First-principles data

* InAl5As3Bi3 (P3m1): r2SCAN meta-GGA average volume per atom 28 Å3/atom
* SrIn4Ge3 (P4/mmm, tetragonal): r2SCAN meta-GGA average volume per atom 26 Å3/atom
* C28H12F4N4O2S2 (P-1, triclinic), at 2 GPa: r2SCAN+D3(BJ) average volume per atom 10 Å3/atom; vs measured: C28H12F4N4O2S2 (P-1) at ambient pressure: volume 11.58 Å³/atom (298 K, diffraction)
* ScPt3Ge (P4mm, tetragonal): MACE-MPA-0 (machine-learned potential) average volume per atom 19 Å3/atom
* Y2IrCu3 (R-3m): r2SCAN meta-GGA average volume per atom 17 Å3/atom
* elemental tin (Sn) (P43212, tetragonal): r2SCAN meta-GGA average volume per atom 31 Å3/atom; vs measured: Sn (I41/amd): volume 27.06 Å³/atom (298 K, diffraction)
* iron platinum (FePt) (Amm2, orthorhombic): GGA-PBEsol average volume per atom 13 Å3/atom; vs measured: FePt (P4/mmm): volume 13.70 Å³/atom (diffraction)
* ScGe2 (Cmcm), -0.8% biaxial strain in the (001) plane: r2SCAN meta-GGA average volume per atom 18 Å3/atom
* Ga7As5Sb2 (R3m, rhombohedral): GGA-PBEsol average volume per atom 24 Å3/atom
* Cd3Hg2S3Te2 (I-4m2, tetragonal): r2SCAN meta-GGA average volume per atom 29 Å3/atom
* InAl3Sb3As (P3m1, trigonal): r2SCAN meta-GGA average volume per atom 29 Å3/atom
* In3Al4P4As3 (R3m), at 1.5 GPa: PET-MAD-S 1.6 (machine-learned potential) average volume per atom 23 Å3/atom
* C6N6O3 (P21, monoclinic), at 4 GPa: r2SCAN+D3(BJ) average volume per atom 11 Å3/atom
* Ba4In4AsP3 (Pm, monoclinic): GGA-PBEsol average volume per atom 30 Å3/atom
* SnTeS4 (P2/m, monoclinic): HSE06+D3 average volume per atom 24 Å3/atom
* CsTcF6 (R-3m), -1.5% biaxial strain in the (0001) plane: r2SCAN meta-GGA average volume per atom 18 Å3/atom
* Zr2Fe3Ni (R-3m, rhombohedral): SevenNet-l3i5 (machine-learned potential) (remark: not the ground state) average volume per atom 14 Å3/atom
* Li2SiO3 (Cmc21): GGA-PBEsol average volume per atom 10 Å3/atom; vs measured: volume 9.83 Å³/atom (298 K, diffraction)
* In7Sn2 (P-31m): GGA-PBEsol average volume per atom 26 Å3/atom
* half-Heusler ThRhSb: HSE06 hybrid DFT average volume per atom 25 Å3/atom
* Be8HfZr3 (Fmmm): r2SCAN+SOC average volume per atom 13 Å3/atom
* Ta3Mo5 (P4/mmm, tetragonal): HSE06 hybrid DFT average volume per atom 16 Å3/atom
* CoIr2Pd3 (R32, rhombohedral): SevenNet-0 (machine-learned potential) average volume per atom 14 Å3/atom
* TiNiAgAl (F-43m, cubic): HSE06 hybrid DFT average volume per atom 14 Å3/atom
* Nb8V (I4/mmm, tetragonal): GFN1-xTB (tight binding) average volume per atom 18 Å3/atom
* R-phase NiTi (P-3, trigonal), -0.5% uniaxial strain along [0001]: MACE-MPA-0 (machine-learned potential) average volume per atom 14 Å3/atom; vs measured: unstrained NiTi (P-3): volume 13.66 Å³/atom (diffraction)
* WAl8 (I4/mmm, tetragonal), +1% biaxial strain in the (001) plane: r2SCAN+rVV10 average volume per atom 16 Å3/atom
* Ba2La2O5 (P4/mmm, tetragonal): HSE06 hybrid DFT average volume per atom 20 Å3/atom
* Ag3Sn (P63/mmc): PET-OMat-S (machine-learned potential) average volume per atom 19 Å3/atom; vs measured: Ag3Sn (Pmmn): volume 18.49 Å³/atom (diffraction)
* CsKLaBiS4 (P2/m, monoclinic): GGA-PBEsol average volume per atom 29 Å3/atom
* Cu7S5SeTe (R3m, rhombohedral): PET-MAD-S 1.6 (machine-learned potential) average volume per atom 19 Å3/atom
* Ti2AlC MAX phase, +1% uniaxial strain along [0001]: r2SCAN meta-GGA average volume per atom 14 Å3/atom